At the r²SCAN level, Ca$_5$F$_2$N$_4$Ta (Amm2) shows an atomization energy per atom with SOC of 5.19 eV per atom.
At the r2SCAN + spin-orbit coupling level, CrO$_6$SeSr (C2) shows a Cr orbital magnetic moment (spin quantization axis along [0.36 0.11 1]) of -0.029 Bohr magnetons and a Cr orbital magnetic moment (spin quantization axis along [−0.09 1 −0.26]) of -0.027 Bohr magnetons.
According to r²SCAN, YV2Ru2 (I4/mmm) (remark: The state that began with all its spins parallel has lost its moments, and lies 3.1 meV per spin above this order in r2SCAN, which is far less than parallel spins do in the model. So its spins don't follow the model, and none of these values can be relied on) has a critical temperature for antiferromagnetic order of 169 K, a Curie–Weiss temperature of -32 K, a spin-wave velocity along the fastest direction of 100 km s⁻¹ and a lowest magnon velocity of 75 km s⁻¹.
According to r²SCAN, AlFe$_3$ (I4/mmm) has a bulk modulus B of 156 GPa. Experimentally, AlFe3 (Fm-3m) has a bulk modulus of 144 GPa (single crystal, single-crystal elastic constants).
At the r2SCAN+U shifted to the HSE06 gap level, MgCr2O2(PO4)2 (P-1) shows a direct optical absorption coefficient α at λ = 589 nm of 22 per μm.
At the r2SCAN+rVV10 level, C$_{24}$H$_{26}$N$_4$ (P$\bar{1}$) shows an average partial charge on carbon by Bader partitioning of 0.16 e and an average partial charge on hydrogen by Bader partitioning of 0.05 e.
At the r²SCAN level, the 197Au Mössbauer effect in AuPPd$_5$ (P4/mmm) shows a quadrupole splitting ΔE$_Q$ of Au of 0.27 mm/s, an EFG tensor eigenvalue V$_{zz}$ for Au of 2.53 ×10²¹ V/m² and an Au quadrupolar asymmetry parameter η$_Q$ of 0.00.
At the GW (G₀W₀@HSE06) level, AgCuSnTe$_4$Zn (I$\bar{4}$) shows a calculated energy band gap of 0.65 eV.
At the r2SCAN+rVV10 level, Ia$\bar{3}$d Y$_3$Al$_5$O$_{12}$(110) covered by P$\bar{4}$3m Cu$_3$TaTe$_4$(110) shows an interfacial work of separation of 0.53 J/m² and an interfacial dipole energy of 0.86 eV.
According to r²SCAN, the 193Ir Mössbauer effect in GaIrSr (P$\bar{6}$m2) has a quadrupole splitting ΔE$_Q$ of Ir of 1.63 mm/s, an EFG tensor eigenvalue V$_{zz}$ for Ir of 10.5 ×10²¹ V/m² and an Ir quadrupolar asymmetry parameter η$_Q$ of 0.00.
According to r2SCAN+rVV10 with HSE06 band edges, Sn(100) on LiTaO3(11−20) (lithium niobate structure) has an E$_c$ − E$_F$ at the interface of 1.30 eV.
At the r²SCAN level, the 193Ir Mössbauer effect in Ga$_4$Ir$_2$Ru (I4/mmm) shows a quadrupole splitting ΔE$_Q$ of Ir of -1.07 mm/s, an EFG tensor eigenvalue V$_{zz}$ for Ir of -6.82 ×10²¹ V/m² and an Ir quadrupolar asymmetry parameter η$_Q$ of 0.33.
According to r²SCAN, the 197Au Mössbauer effect in AlAu$_2$Ba (P6$_3$/mmc) has a quadrupole splitting ΔE$_Q$ of Au of 2.84 mm/s, an EFG tensor eigenvalue V$_{zz}$ for Au of 26.7 ×10²¹ V/m² and an Au quadrupolar asymmetry parameter η$_Q$ of 0.00.
At the r²SCAN level, FeCoRhIr (Pmmm) shows an EFG tensor eigenvalue V$_{zz}$ for Ir of 9.91 ×10²¹ V/m², an Ir quadrupolar asymmetry parameter η$_Q$ of 0.28, a magnitude of C$_Q$(Ir) of 196 MHz and a highest ν$_{NQR}$(Ir) of 99.0 MHz.
According to r2SCAN+rVV10, Cs$_4$H$_6$Pt (Im$\bar{3}$m) has a number of electrons outside the atoms per formula unit of 0.34.
At the r²SCAN level, LaO$_6$TaTi (Pna2$_1$) shows a m*$_{pol}$ (electron) of 7.0 mₑ.
At the r²SCAN level, CuPdSb$_2$Sr (P4/nmm) shows an elastic constant C$_{44}$ of 15.0 GPa.
According to r2SCAN + spin-orbit coupling, hole transport in chekhovichite (Bi$_2$O$_{11}$Te$_4$) (remark: The holes are so heavy that they may hop rather than move in bands, which the calculation assumes) has a 600 K Seebeck coefficient when doped to 1e+18 carriers per cubic centimeter of 742 μV/K, a 600 K Seebeck coefficient when doped to 1e+19 carriers per cubic centimeter of 544 μV/K, a 600 K Seebeck coefficient when doped to 1e+20 carriers per cubic centimeter of 346 μV/K and a 600 K Seebeck coefficient when doped to 1e+21 carriers per cubic centimeter of 151 μV/K.
According to HSE06 + spin-orbit coupling, an In$_{0.4375}$Al$_{0.375}$Ga$_{0.1875}$P/InAlAs (In fraction 0.25) heterostructure grown on GaAs(001) has a CBM of In$_{0.25}$Al$_{0.75}$As relative to In$_{0.4375}$Al$_{0.375}$Ga$_{0.1875}$P of -0.058 eV and a calculated band gap of In$_{0.4375}$Al$_{0.375}$Ga$_{0.1875}$P of 2.233 eV.
At the r²SCAN level, AgPd$_4$Pt (Fddd) shows an EFG tensor eigenvalue V$_{zz}$ for Pt of -4.18 ×10²¹ V/m² and a Pt quadrupolar asymmetry parameter η$_Q$ of 0.07.
According to r2SCAN + spin-orbit coupling, Co$_2$MoRh (Amm2) has a magnetocrystalline energy of 0.17 meV per magnetic atom.
According to r²SCAN, a film of a-Sr$_{0.9}$Ga$_{0.1}$O$_{1.05}$ on GaN (remark: a learned potential made the glass) has a dielectric layer mass density of 4.398 g/cm3 and an electronic dielectric constant of the gate insulator of 3.296.
At the r2SCAN + spin-orbit coupling level, TaV2Se2S4 (P3m1) shows a m$_{orb}$(Ta) for M ∥ c of -0.052 Bohr magnetons and a tantalum orbital moment m$_{orb}$ for S ∥ a of -0.002 Bohr magnetons.
At the HSE06 level, a vacancy on the Hf sublattice in As$_2$Hf$_2$IrRh (Pm) (Wyckoff site 1a, x = 0, y = 0, z = 0) shows a (0/+) CTL above the VBM of 0.22 eV, a (0/+) CTL below the CBM of 0.35 eV, a (-/0) CTL above the VBM of 0.35 eV and a (-/0) CTL below the CBM of 0.22 eV.
According to r²SCAN, MgP$_4$Rh$_6$ (P$\bar{6}$m2) has a position of the lowest plasmon resonance of 20.78 eV and a hyperbolic window width of 0.00 eV.
At the r²SCAN level, AuSc$_2$Si$_2$ (P4/mbm) shows an EFG tensor eigenvalue V$_{zz}$ for Au of -4.08 ×10²¹ V/m² and an Au quadrupolar asymmetry parameter η$_Q$ of 0.00.
At the r²SCAN level, Tl2CaOsO6 (C2/m) shows an EFG tensor eigenvalue V$_{zz}$ for Os of -0.21 ×10²¹ V/m², an Os quadrupolar asymmetry parameter η$_Q$ of 0.97, a magnitude of C$_Q$(Os) of 4.47 MHz and a highest ν$_{NQR}$(Os) of 2.56 MHz.
At the r2SCAN+rVV10 with HSE06 band edges level, a P6$_3$/mmc LiNbO$_2$(0001)/Pnma SrCaSn(001) junction (remark: this method missed its lab check) shows a VBM of LiNbO$_2$ relative to SrCaSn of -0.60 eV and a CBM of LiNbO$_2$ relative to SrCaSn of 1.15 eV.
At the r²SCAN level, a neutral Sb vacancy in Zr5NiSb3 (P63/mcm) (Sb-rich) (remark: ends as Ni on Sb's site beside a vacancy of Ni) shows a change in total magnetic moment of 0.0 Bohr magnetons.
According to r²SCAN, Hf2RuAu (P4/mmm) has a magnitude of C$_Q$(Ru) of 11.0 MHz, a highest ν$_{NQR}$(Ru) of 3.31 MHz, an EFG tensor eigenvalue V$_{zz}$ for Au of 0.26 ×10²¹ V/m², an Au quadrupolar asymmetry parameter η$_Q$ of 0.00, a magnitude of C$_Q$(Au) of 3.49 MHz and a highest ν$_{NQR}$(Au) of 1.74 MHz.
At the r²SCAN level, the 193Ir Mössbauer spectrum of Mg8Ir (I4/mmm) shows a quadrupole splitting ΔE$_Q$ of Ir of 1.15 mm/s, an EFG tensor eigenvalue V$_{zz}$ for Ir of 7.46 ×10²¹ V/m² and an Ir quadrupolar asymmetry parameter η$_Q$ of 0.00.
At the r²SCAN level, the 197Au Mössbauer spectrum of Ti3Au2Zn4 (C2/m) shows a quadrupole splitting ΔE$_Q$ of Au of 2.24 mm/s, an EFG tensor eigenvalue V$_{zz}$ for Au of 21.1 ×10²¹ V/m² and an Au quadrupolar asymmetry parameter η$_Q$ of 0.11.